benitoite-type BaSnSi₃O₉ by DFT-r2SCAN -> volume 13.9 Å³/atom; vs experiment: volume = 13.77 Å³/atom (diffraction)